| Compound | Space group | Case | experiment | Method | Remark | Result |
|---|---|---|---|---|---|---|
| tetragonal Co8Pd | I4/mmm | +3% biaxial strain in the (001) plane | - | r2SCAN+rVV10 | - | net magnetization 1.7 μ_B/atom |
| cubic AlCo7 | Fm-3m | -1.5% uniaxial strain along [001] | - | r²SCAN | - | density 8.215 g/cm^3; average nearest-neighbour interatomic distance 2.495 angstrom; minimum first-shell coordination distance d_min of Al 2.495 angstrom; distance from Al to its farthest first-shell neighbor 2.523 angstrom; average transverse strain 0.705 % |
| hexagonal WTe2 (tungsten ditelluride) | P-6m2 | - | - | r2SCAN+rVV10 | - | volume per atom 27 A^3/atom |
| trigonal PbRaSO6 | P312 | - | - | r²SCAN | - | lowest zone-center optical phonon frequency (negative if imaginary) 70.53 cm⁻¹ |
| orthorhombic Mg3CdSe4 | Pmm2 | - | - | r²SCAN | - | static relative permittivity 7 |
| η-manganese(II) nitride | - | +3% biaxial strain in the (001) plane, other dimensions held | unstrained Mn3N2 (I4/mmm): ordered moment = 3.4 μB (for Mn, 11 K, neutron powder diffraction) | r²SCAN | - | DOS near EF (about ±0.4 eV) 0.260 states/eV per atom; highest zone-center phonon frequency of the computed cell 648.1 cm⁻¹; largest local spin magnetic moment μ_spin 3.665 μ_B; energy difference ΔE with respect to the unstrained lattice 18.44 meV/atom; average in-plane normal stress (+ tensile, − compressive) 8.820 GPa |
| Co4Ni2AlIn5 | I4/mmm | - | - | BEEF-vdW | doubtful: the cell and its end members may not have kept one structure | energy of mixing ΔE_mix (reference states: Co2NiAl3 and Co2NiIn3, both in space group P4/mmm) 40.12 meV/atom |
| Ta2Pd3Ag | P4mm | - | - | PBEsol | doubtful: the cell is unstable against strain in DFT | second-order elastic constant C11 229.5 GPa; second-order elastic constant C12 246.9 GPa; second-order elastic constant C13 160.1 GPa; second-order elastic constant C33 349.3 GPa; second-order elastic constant C44 89.62 GPa |
| rhombohedral Y2N | R-3m | - | - | HSE06 | - | lowest zone-center optical phonon frequency (negative if imaginary) 36.83 cm⁻¹ |
| In4Sb3P | Cm | -1% uniaxial strain along [001] | - | SevenNet-l3i5 (machine-learned potential) | - | energy difference ΔE with respect to the unstrained lattice 0.486 meV/atom; uniaxial tensile stress (negative in compression) -0.447 GPa |
| InGa2Al2As5 | I-4m2 | +3% uniaxial strain along [110] | - | GFN1-xTB (tight binding) | - | energy difference ΔE with respect to the unstrained lattice 3.395 meV/atom; uniaxial tensile stress (negative in compression) 1.618 GPa |
| tetragonal Cu2Ti3 | I4/mmm | - | - | EAM (force field) | without LO-TO splitting | highest phonon wavenumber at q = 0 (without LO–TO splitting) 285 cm⁻¹ |